Calculated properties

Calculations on V5Ir (Cmmm) with HSE06 (remark: doubtful: it includes the strain energy of another functional's geometry) yield a formation energy per atom of -0.41 eV atom⁻¹.
With rVV10, we obtain for a neutral H interstitial in Hf3S4Te2 (P-3m1) (36-atom cell, from the pure elements) a formation energy E_f of 0.92 eV.
Calculations on a ZrLaAs(001) slab (P4/nmm) (8.2 Å film) with r2SCAN yield a workfunction of 2.62 eV.
Calculations on Co₂VB₄ (Immm) with r2SCAN yield a density of states within about 0.4 eV of the Fermi energy of 0.345 states/eV per atom.
Calculations on Ge(C) (site 3 of 5) in Nb₂Si₃C₅ (P3m1) (1 in 20) with HSEsol+SOC yield a density of states within about 0.4 eV of the Fermi energy of 0.257 states/eV per atom.
Calculations on β-TeO₃ with RS-DDH yield a calculated maximum gap around the Fermi energy of 3.343 eV and a calculated E_LUMO − E_HOMO of 3.343 eV. In the lab, TeO3 (R-3c) shows a band gap of 3.25 eV (VF3-type rhombohedral (phase I, beta-TeO3), powder).
With HSE06, we obtain for a neutral Pd vacancy in Ba2Pd6AlB (C2/m) (30-atom cell) a density of states within about 0.4 eV of the Fermi energy of 0.321 states/eV per atom.
Calculations on Al₄Cu₃Pt (Im3̄m) with rVV10 yield a formation energy per atom of -0.36 eV atom⁻¹.
With HSE06+D3, we obtain for a two-dimensional (2D) nanosheet of GaAgP₂S₆ (C2) (1 layer) a mean nearest-neighbor separation of 2.145 angstrom, a vertical height h between the lowest and highest atoms of 3.271 angstrom and a lattice parameter along the a axis of 6.051 angstrom.
Calculations on the (100) surface of HfTaN (P4/nmm) (8.2 Å film) with TASK yield a workfunction of 2.82 eV.
With PET-OMat-S+D3(BJ) (machine-learned potential), we obtain for PtNa₂I₆ (R3̄) a formation energy per atom of -0.94 eV atom⁻¹.
With r2SCAN, we obtain for a thin film exposing the (001) face of Ge₃Te₄ (about 12 Å thick) a density of states within about 0.2 eV of the Fermi energy of 0.332 states/eV per atom.
Calculations on InAl₂B₃P₃Sb₃ (P31m) with r2SCAN yield an electron effective mass m* of 0.27 m0.
Calculations on Zn(Ge) (4-fold site) in GaNi₄Sc₂Ge₃ (P4̄m2) (1 in 12) with r²SCAN+SOC yield a substitution energy E_sub of 0.60 eV.
With PBEsol+DMFT, we obtain for GaOsNbMg (F4̄3m) a largest long-lived d-shell local moment in the paramagnetic state of 0.046 μ_B and a largest instantaneous d-electron local moment of 1.694 μ_B.
With PET-MAD-S 1.6 (machine-learned potential), we obtain for a Zn₂Ag₂Ba(100) slab (I4/mmm) (9.4 Å film) a surface energy per unit area of 0.67 J/m^2.